| Formula | Space group | System | observed | Functional | Cell volume per atom [Å3/atom] |
|---|---|---|---|---|---|
| Ru₃ZnSi₂ | P4/mmm, No. 123 | under 9 GPa | - | PET-OMat-S (machine-learned potential) | 12.5 |
| C₂₈H₂₆Ge₂ | P1̄, No. 2 | - | - | r²SCAN+D3(BJ) | 10.4 |
| Ca2VO4 | Pbam | spins ferromagnetic | - | GGA-PBEsol | 11.8 |
| As₂SO₂ | C2, No. 5 | under biaxial strain of +3% in the (001) plane | - | PET-MAD-S 1.6+D3(BJ) (machine-learned potential) | 20.3 |
| PtAgF₆ | R3̄, No. 148 | under 4 GPa | - | PET-MAD-S 1.6 (machine-learned potential) | 12.6 |
| Ti₅Fe₄Au | P4/mmm, No. 123 | - | - | AM05 | 13.2 |
| Rb₂Sn₂SbBi | P3m1, No. 156 | - | - | SevenNet-l3i5 (machine-learned potential) | 42.1 |
| SrCu2GeSb2 | P-3m1 | +2% biaxial strain in the (0001) plane | - | GGA-PBEsol | 22.2 |
| Pt | R3̄m, No. 166 | under biaxial strain of +1% in the (0001) plane | unstrained Pt (Fm-3m): volume = 15.09 Å³/atom (diffraction) | MEAM (force field) | 15.2 |
| Cu₂TiCl₆ | R3, No. 146 | - | - | rev-vdW-DF2 | 21.7 |
| CsNaMnCl4Br2 | I-4m2 | - | - | GGA-PBEsol | 27.3 |
| In₃AlSb₄ | Pmm2, No. 25 | - | - | PET-OMat-S (machine-learned potential) | 34.8 |